Simulation summary

r2SCAN meta-GGA run on γ-Cu₃Sn (Fm3̄m) finished: pressure dependence ∂νi/∂P of the highest-frequency vibration = 3.3 cm-1/GPa, mode gamma of the highest-energy phonon = 2.22, min. Grüneisen γ (modes ≥ 50 cm-1) = 2.22, B = 125 GPa [experiment: Cu3Sn (Pmmn): bulk modulus = 113.8 GPa (ultrasonic pulse-echo)]
r2SCAN meta-GGA run on MoIr3 (P63/mmc) finished: pressure dependence ∂νi/∂P of the highest-frequency vibration = 1.8 cm-1/GPa, mode gamma of the highest-energy phonon = 2.94, min. Grüneisen γ (modes ≥ 50 cm-1) = 1.7, B = 364 GPa
r2SCAN+rVV10 run on CdIn₂GeAs₄ (I4̄2m) finished: pressure dependence ∂νi/∂P of the highest-frequency vibration = 6.2 cm-1/GPa, mode gamma of the highest-energy phonon = 1.49, min. Grüneisen γ (modes ≥ 50 cm-1) = -0.4, B = 62 GPa
r2SCAN meta-GGA run on Sr₃CrN₃ (P6₃/m) finished: pressure dependence ∂νi/∂P of the highest-frequency vibration = 4.0 cm-1/GPa, mode gamma of the highest-energy phonon = 0.24, min. Grüneisen γ (modes ≥ 50 cm-1) = 0.24, B = 50 GPa
r2SCAN meta-GGA run on beta-zinc diphosphide (P2₁/c) finished: pressure dependence ∂νi/∂P of the highest-frequency vibration = 5.4 cm-1/GPa, mode gamma of the highest-energy phonon = 0.87, min. Grüneisen γ (modes ≥ 50 cm-1) = -0.9, B = 76 GPa [experiment: bulk modulus = 64.5 GPa (single crystal, ultrasonic velocities)]
r2SCAN+rVV10 run on Ba₅P₉ (Fdd2) finished: pressure dependence ∂νi/∂P of the highest-frequency vibration = 8.3 cm-1/GPa, mode gamma of the highest-energy phonon = 0.75, min. Grüneisen γ (modes ≥ 50 cm-1) = 0.29, B = 43 GPa
r2SCAN meta-GGA run on D024 TiPt₃ (P6₃/mmc) finished: pressure dependence ∂νi/∂P of the highest-frequency vibration = 2.0 cm-1/GPa, mode gamma of the highest-energy phonon = 2.10, min. Grüneisen γ (modes ≥ 50 cm-1) = 1.9, B = 258 GPa
r2SCAN+rVV10 run on nevskite (bismuth monoselenide) finished: pressure dependence ∂νi/∂P of the highest-frequency vibration = 2.2 cm-1/GPa, mode gamma of the highest-energy phonon = 0.41, min. Grüneisen γ (modes ≥ 50 cm-1) = 0.1, B = 32 GPa
r2SCAN meta-GGA run on gold(III) phosphate (AuPO₄) (C2/c) finished: pressure dependence ∂νi/∂P of the highest-frequency vibration = 3.2 cm-1/GPa, mode gamma of the highest-energy phonon = 0.07, min. Grüneisen γ (modes ≥ 50 cm-1) = -0.8, B = 25 GPa
r2SCAN meta-GGA run on LaRuSi₂ (P2₁/m) finished: pressure dependence ∂νi/∂P of the highest-frequency vibration = 6.4 cm-1/GPa, mode gamma of the highest-energy phonon = 1.98, min. Grüneisen γ (modes ≥ 50 cm-1) = 0.9, B = 124 GPa
r2SCAN meta-GGA run on Na3SbO3 (I-43m) finished: pressure dependence ∂νi/∂P of the highest-frequency vibration = 6.8 cm-1/GPa, mode gamma of the highest-energy phonon = 0.46, min. Grüneisen γ (modes ≥ 50 cm-1) = 0.1, B = 46 GPa
r2SCAN+rVV10 run on Cd₅SeS₄ (R3m) finished: pressure dependence ∂νi/∂P of the highest-frequency vibration = 6.6 cm-1/GPa, mode gamma of the highest-energy phonon = 1.34, min. Grüneisen γ (modes ≥ 50 cm-1) = 0.8, B = 61 GPa
r2SCAN+rVV10 run on MgCdZn₂Se₄ (I4̄2m) finished: pressure dependence ∂νi/∂P of the highest-frequency vibration = 9.3 cm-1/GPa, mode gamma of the highest-energy phonon = 1.77, min. Grüneisen γ (modes ≥ 50 cm-1) = -1.9, B = 59 GPa
r2SCAN meta-GGA run on double perovskite barium magnesium rhenium oxide (remark: In frozen waves, with the same functional and other k-points, the mode nearest to the one at 19i cm⁻¹ lies at 121, so that frequency is doubtful) finished: pressure dependence ∂νi/∂P of the highest-frequency vibration = 5.7 cm-1/GPa, mode gamma of the highest-energy phonon = 0.98, min. Grüneisen γ (modes ≥ 50 cm-1) = 0.67, B = 136 GPa
r2SCAN meta-GGA run on Sr₂Bi₂Ti₂OF₂ (I4/mmm) (remark: In frozen waves, with the same functional and other k-points, the mode nearest to the one at 444 cm⁻¹ lies at 464, so that frequency is doubtful) finished: pressure dependence ∂νi/∂P of the highest-frequency vibration = 11.8 cm-1/GPa, mode gamma of the highest-energy phonon = 1.71, min. Grüneisen γ (modes ≥ 50 cm-1) = -0.16, B = 64 GPa
r2SCAN+rVV10 run on hafnium pentatelluride (HfTe₅) (Cmcm) finished: pressure dependence ∂νi/∂P of the highest-frequency vibration = -0.8 cm-1/GPa, mode gamma of the highest-energy phonon = -0.08, min. Grüneisen γ (modes ≥ 50 cm-1) = -0.08, B = 22 GPa
r2SCAN meta-GGA run on AgZnPS₄ (I4̄) finished: pressure dependence ∂νi/∂P of the highest-frequency vibration = 6.7 cm-1/GPa, mode gamma of the highest-energy phonon = 0.51, min. Grüneisen γ (modes ≥ 50 cm-1) = -0.1, B = 40 GPa
r2SCAN+rVV10 run on SrYAgSe3 (Cmcm) finished: pressure dependence ∂νi/∂P of the highest-frequency vibration = 4.2 cm-1/GPa, mode gamma of the highest-energy phonon = 1.11, min. Grüneisen γ (modes ≥ 50 cm-1) = 0.71, B = 52 GPa
r2SCAN meta-GGA run on Y₃NiAl₃Ge₂ (P6̄2m) finished: pressure dependence ∂νi/∂P of the highest-frequency vibration = 5.1 cm-1/GPa, mode gamma of the highest-energy phonon = 1.39, min. Grüneisen γ (modes ≥ 50 cm-1) = 1.39, B = 92 GPa
r2SCAN meta-GGA run on Ba₃Bi₂(PO₄)₄ (C2/c) finished: pressure dependence ∂νi/∂P of the highest-frequency vibration = 1.6 cm-1/GPa, mode gamma of the highest-energy phonon = 0.08, min. Grüneisen γ (modes ≥ 50 cm-1) = -0.26, B = 55 GPa
r2SCAN meta-GGA run on FeB-type hafnium monosilicide finished: pressure dependence ∂νi/∂P of the highest-frequency vibration = 5.0 cm-1/GPa, mode gamma of the highest-energy phonon = 1.92, min. Grüneisen γ (modes ≥ 50 cm-1) = 1.1, B = 159 GPa
r2SCAN meta-GGA run on Sr3ScRhO6 (R-3c) finished: pressure dependence ∂νi/∂P of the highest-frequency vibration = 4.7 cm-1/GPa, mode gamma of the highest-energy phonon = 0.94, min. Grüneisen γ (modes ≥ 50 cm-1) = 0.67, B = 124 GPa
r2SCAN meta-GGA run on CaAgTeF (P4/nmm) finished: pressure dependence ∂νi/∂P of the highest-frequency vibration = 5.6 cm-1/GPa, mode gamma of the highest-energy phonon = 1.16, min. Grüneisen γ (modes ≥ 50 cm-1) = 0.91, B = 58 GPa
r2SCAN meta-GGA run on Yb₂AlSi₂ (P4/mbm) finished: pressure dependence ∂νi/∂P of the highest-frequency vibration = 5.8 cm-1/GPa, mode gamma of the highest-energy phonon = 1.09, min. Grüneisen γ (modes ≥ 50 cm-1) = 1.09, B = 76 GPa